Calculated properties

Q: What does RPBE give for a (11-20)-oriented WZ AlAs surface (film thickness 4.0 Å)?
A: The valence band maximum below the vacuum level is 5.46 eV.
Measurements on AlAs (F-43m) find an ionisation energy of 6 eV.

Task: estimate the PBEsol result for PdNiSi2 [Pmn2_1, No. 31] (remark: without LO-TO splitting).
Answer: highest optical phonon frequency at Γ 435 cm^-1

Task: estimate the rev-vdW-DF2 result for a neutral vacant W site (site 1 of 2) in ordered W0.75Mo0.25S2 [Imm2, No. 44] (periodic cell with 24 atoms).
Answer: theoretical E_gap (HOMO-LUMO) 0.097 eV

Q: What does r2SCAN give for K4Na2MnCl8 [I4/mmm, No. 139]?
A: The volume is 29.5 Å3/atom.

Q: What does LDA give for a neutral N vacancy (site 4 of 4) in alpha-Si3N4 [P31c] (28-atom cell)?
A: The cell spin magnetic moment is 1 Bohr magnetons and the maximum local spin moment is 0.261 Bohr magnetons.

Task: estimate the PBEsol result for Ga2Al4As2PSb3 [Pm, No. 6].
Answer: average distance between As and its 4 nearest neighbours 2.498 angstrom and average distance between P and its 4 nearest neighbours 2.422 angstrom

Q: What does r2SCAN give for a neutral vacant Ge site in ordered Ge0.4Si0.6O2 [C2, No. 5] (30-atom cell, μi = μi(pure element)) (remark: doubtful: it includes the strain energy of another functional's geometry)?
A: The E_f is 10.49 eV.

Q: What does BLYP give for a (11-20)-oriented NaBeAs surface [P6_3/mmc, No. 194] (film thickness 5.7 Å)?
A: The theoretical band gap is 1.35 eV.

Task: estimate the LDA result for Sn4TeSSe6 [Cm].
Answer: volume 25.0 Å3/atom

Q: What does HSE06@PBE give for a (010)-oriented Ta2O5 surface [Cmmm, No. 65] (film thickness 6.6 Å)?
A: The valence band maximum below the vacuum level is 6.85 eV.

Task: estimate the MACE-MPA-0+D3(BJ) (machine-learned potential) result for a sheet of 1T-SnSSe (3 monolayers).
Answer: cleaving energy 0.38 J/m2

Task: estimate the vdW-DF-C09 result for CoAuAgGa [P4mm, No. 99].
Answer: mean Fermi velocity ⟨vF⟩ 4.781 10⁵ m/s

Task: estimate the PBEsol result for a neutral vacant Te site in rhombohedral GeTe (periodic cell with 32 atoms).
Answer: average outward displacement of the defect's nearest neighbors -0.196 angstrom and maximum host-atom displacement 0.668 angstrom

Task: estimate the LDA result for a sheet of AuScSSe [P3m1, No. 156] (2 monolayers) (remark: doubtful).
Answer: vacuum work function 5.41 eV

Task: estimate the PBE+D3(BJ) result for a sheet of beta-ZrNBr (3 monolayers).
Answer: electron affinity χ 4.61 eV

Task: estimate the PW91 result for a sheet of ordered Sn0.5Ge0.5O2.
Answer: valence band maximum below the vacuum level 8.47 eV

Task: estimate the PBE0 result for ordered Sn0.5Ge0.5S0.5Se0.5 [R3m, No. 160].
Answer: theoretical widest gap in the density of states around EF 1.252 eV and theoretical E_gap (HOMO-LUMO) 1.252 eV

Task: estimate the PBE result for a (10-10)-oriented Be2Mn surface [P6_3/mmc, No. 194] (film thickness 3.6 Å) (remark: doubtful: it includes the strain energy of another functional's geometry).
Answer: surface formation energy 3.49 J/m2

Q: What does PBEsol give for ordered Al0.25In0.5Ga0.25Te [I222, No. 23]?
A: The highest zone-center phonon frequency of the computed cell is 198.1 cm^-1.

Task: estimate the PBEsol result for the (010) surface of TiVCo2Si2 [P21/m] (5.5 Å film) (remark: doubtful: it includes the strain energy of another functional's geometry).
Answer: surface formation energy 3.05 J/m2

Q: What does vdW-DF-cx give for a neutral vacant Cd site in Sr2PbO4-type Cd2SnO4 (28-atom cell, μi = μi(pure element)) (remark: doubtful: it includes the strain energy of another functional's geometry)?
A: The E_f is 5.06 eV.

Q: What does r2SCAN give for a neutral vacant Si site (site 3 of 4) in ordered Sn0.5Si2Ge1.5C [Cm, No. 8] (30-atom cell, μi = μi(pure element))?
A: The E_f is 3.13 eV.

Q: What does WC give for a (11-20)-oriented NiFe surface [R-3m, No. 166] (film thickness 7.4 Å)?
A: The density of electronic states g(E) within roughly 0.2 eV on either side of the Fermi level is 1.048 states/eV per atom, the spin polarization near the Fermi level is -64.31 % and the maximum local spin moment is 2.909 Bohr magnetons.

Task: estimate the PBE+D3(BJ) result for a P atom occupying a S lattice site (site 3 of 4) in Cu5ZnS4Te2 [P3m1, No. 156] (doped with 8.33% phosphorus) (remark: doubtful).
Answer: c lattice constant 18.72 angstrom

Task: estimate the GFN1-xTB (tight binding) result for a vanadium atom occupying a Ti lattice site (next to 3 S and 3 Se) in Ti3SeS2 [P-6m2, No. 187] (doped with 16.7% vanadium).
Answer: density of electronic states g(E) within roughly 0.4 eV on either side of the Fermi level 2.709 states/eV per atom

Q: What does PBEsol give for the (0001) surface of Zr3N2 [R-3c] (10.4 Å film)?
A: The vacuum work function is 4.48 eV.

Task: estimate the LDA result for galena (PbS) [Fm-3m, No. 225].
Answer: volume 25.4 Å3/atom
In experiments on it, the volume is 25.98 Å³/atom (200 K, diffraction).

Q: What does PET-OMAD-S (machine-learned potential) give for ordered Cd0.6Hg0.2Zn0.2Te [R3m, No. 160]?
A: The Voigt–Reuss–Hill shear modulus is 14.55 GPa, the E_Hill is 39.09 GPa, the elastic tensor component C11 is 63.68 GPa, the elastic tensor component C12 is 30.85 GPa, the elastic tensor component C13 is 28.07 GPa and the elastic tensor component C33 is 72.79 GPa.

Q: What does r2SCAN+D3(BJ) give for the (11-20) surface of Mg2Cd2Se3Te [P3m1] (11.0 Å film) (remark: doubtful: it includes the strain energy of another functional's geometry)?
A: The surface formation energy is 0.45 J/m2.

Task: estimate the revPBE result for ordered SnSi0.5Ge1.5N4 [Pm, No. 6] (remark: doubtful: it includes the strain energy of another functional's geometry).
Answer: formation energy from the elements 0.18 eV per atom

Task: estimate the PBEsol result for a (110)-oriented TiTaGe2Si2 surface [F222, No. 22] (film thickness 4.2 Å).
Answer: density of electronic states g(E) within roughly 0.2 eV on either side of the Fermi level 0.465 states/eV per atom

Q: What does PET-OMat-S+D3(BJ) (machine-learned potential) give for a sheet of YInSSe2 [R3m, No. 160] (1-layer)?
A: The cleaving energy is 0.35 J/m2.